calcium phosphide (CaP3) in C2/m, #12, (100)-oriented surface, 7.9 Å thick film | r2SCAN | mean distance to the closest neighbouring atom 2.325 angstrom | distance between the top and bottom atomic planes of the slab 6.523 angstrom | shortest interatomic distance d_min 2.064 angstrom
tin zirconium oxide (SnZrO3) in R-3, #148, neutral Zr self-interstitial (Zr_{i}), supercell size: 40 atoms, reference: pure elements | rVV10 | defect formation energy -1.18 eV
indium aluminum phosphide (In2AlP3) in C222, #21, neutral P self-interstitial (P_{i}), 24-atom supercell | MS2 | computed largest energy gap near the Fermi level 0.389 eV | computed gap between the highest occupied and lowest unoccupied levels 0.000 eV
Ti4Pt2Si3Ge in Amm2 | PBEsol | mean atomic volume 14.7 Å³/atom
intermetallic Y4Ag2ZnAl in R-3m, #166, (10-10)-oriented surface, 7.3 Å thick film | rev-vdW-DF2 (remark: doubtful: it includes the strain energy of another functional's geometry) | surface energy per unit area 1.33 J m-2
Y8SiAs4S3 in R-3m, #166, neutral vacancy on the As sublattice (V_{As}) (site 2 of 2), supercell size: 32 atoms, reference: pure elements | optB88-vdW (remark: doubtful: it includes the strain energy of another functional's geometry) | defect formation energy 3.98 eV
intermetallic TaPd2Cu in P4/mmm, #123, (110)-oriented surface, 10.0 Å thick film | rev-vdW-DF2 | D(E) averaged from about 0.2 eV below to about 0.2 eV above E_F 0.648 states/eV per atom
intermetallic Pd5Ag2 in C2/c, #15, (001)-oriented surface, 7.1 Å thick film | HSE06 | work function 4.63 eV
intermetallic YScPt2 in Fm-3m, #225, Mn-on-Sc substitution (Mn_{Sc}), 1/8 substitution | MACE-MPA-0 (machine-learned potential) | energy of substitution 1.67 eV
Cu2Sb-type MnAlGe in P4/nmm | HSE06 | computed E_gap 0.00 eV [measured: band gap = 0 eV (metallic, no gap)]
HfTi2GeO8 in Cm, Zr substituting for Ti (5-fold site), 1 in 6 | r2SCAN+rVV10 | energy of substitution -0.89 eV
Sc4Ag2InAl in R-3m | PBEsol | D(E) averaged from about 0.2 eV below to about 0.2 eV above E_F 0.866 states/eV per atom | shear modulus (VRH average) 34.92 GPa | isotropic Young's modulus in the Voigt–Reuss–Hill (VRH) scheme 92.15 GPa | second-order elastic constant C11 150.7 GPa | second-order elastic constant C12 59.36 GPa | second-order elastic constant C13 46.15 GPa